beta-Sn [I4₁/amd], -0.8% strain applied along the [110] axis by PET-OMAD-S (machine-learned potential) => volume per atom 27 A^3/atom [observed: unstrained Sn (I41/amd): volume = 27.05 Å³/atom (diffraction)]
hexagonal GaAlBaO₃Br₂ [P6̄2c] by SevenNet-0 (machine-learned potential) => volume per atom 20 A^3/atom
AlCuI₄, nanosheet, biaxially strained in plane by -0.5% by HSE03 => CBM depth below vacuum 4.2 eV
NaLiC2 [Imm2], +3% biaxial strain in the (010) plane by PET-OMAD-S (machine-learned potential) => energy relative to the unstrained structure 3.850 meV/atom, average in-plane normal stress (+ tensile, − compressive) 1.316 GPa
orthorhombic OsK₂Cl₃Br₃ [Fmm2] by hybrid DFT (HSE06) => largest single-site spin moment (m_max) 1.618 μ_B
rhombohedral Al₂ZnP₂I₂ [R3m] by DFT (r2SCAN) (remark: doubtful: it includes the strain energy of another functional's geometry) => enthalpy of formation -0.3 eV per atom
trigonal AlCu₂ScO₄ [P3̄m1] by DFT (LDA) (remark: doubtful) => m_h* (harmonic average over directions) 1.284 m₀
monoclinic CrFeSiGe [P2₁] by DFT (LDA) => net magnetic moment μ 0.4 μB/atom
orthorhombic GaIn₄Sb₅ [Imm2], +2.4% strain applied along the [001] axis by DFT (r2SCAN) => volume per atom 34 A^3/atom
In2AsSb [Pmn21] by DFT-PBEsol => arithmetic mean of the Voigt and Reuss shear moduli 22.84 GPa, Young's modulus (Voigt–Reuss–Hill average) 59.17 GPa, Voigt-Reuss-Hill Poisson ratio ν_VRH 0.295, H_V (empirical estimate) 3.449 GPa, speed of sound (longitudinal, polycrystalline) 3.731 km/s, speed of sound (shear waves, polycrystal) 2.011 km/s
tetragonal TlPt₅Si [P4/mmm], (001) in-plane biaxial strain of +0.75% by DFT-PBEsol => volume per atom 16 A^3/atom
Pb3ZrNb2O9 [P4mm], +0.8% uniaxial strain along [001] by MACE-MPA-0 (machine-learned potential) => energy relative to the unstrained structure 0.343 meV/atom, uniaxial tensile stress (negative in compression) 0.918 GPa
Ge₂P₂Te, nanosheet, biaxially strained in plane by +1.2% by DFT-PBEsol => work function Φ 5.0 eV
tetragonal AlCo₂Ti [P4/mmm], -0.8% strain applied along the [001] axis by DFT-PBEsol => length of lattice vector a 2.938 Å, c 5.564 Å, theoretical density 6.663 g/cm^3, nearest-neighbor distance averaged over all atoms 2.499 Å, minimum distance from Ti to its nearest neighbors 2.497 Å, first-shell Ti bond distance (max.) 2.938 Å
trigonal BiSnCuAu [P3m1] by SevenNet-l3i5 (machine-learned potential) => volume per atom 23 A^3/atom
rhombohedral Au₅Sb [R32] by vdW-DF2 => theoretical energy band gap 0.0 eV
orthorhombic Ca₂KCsAs₂ [Pmmm], lattice parameters set to CsKCa₂P₂ values by DFT-PBEsol => nearest-neighbor distance averaged over all atoms 3.060 Å, average distance from the As site to the atoms in its nearest-neighbour shell 2.927 Å
LaGe2 [I4/mmm] by DFT-PBEsol => theoretical density 6.132 g/cm^3, nearest-neighbor distance averaged over all atoms 2.565 Å, length of lattice vector a 4.308 Å, c 8.293 Å, average distance from the Ge site to the atoms in its nearest-neighbour shell 2.367 Å [observed: LaGe2 (α-ThSi2 type, I41/amd): density = 7.059 g/cm³ (pycnometric)]
monoclinic Ti₂WSiO₈ [Pm], lattice parameters set to WHf₂SiO₈ values by DFT (r2SCAN) => DOS near E_F (about ±0.4 eV) 0.445 states/eV per atom
BiSbTe₃, nanosheet by hybrid DFT (HSE06) => theoretical energy band gap 1.2 eV
fluorite MgF₂ [Fm3̄m] by rev-vdW-DF2 => m_h* (harmonic average over directions) 2.010 m₀
hexagonal VWP₂Cl₂ [P6̄m2] by DFT (LDA) (remark: doubtful: it includes the strain energy of another functional's geometry) => enthalpy of formation -0.2 eV per atom
orthorhombic NiHfGe₂Si₂ [F222] by PET-OMat-S (machine-learned potential) => volume per atom 16 A^3/atom
wurtzite MgTe by HSE06@PBE => theoretical energy band gap 3.1 eV [observed: band gap = 3.49 eV (β, wurtzite, direct)]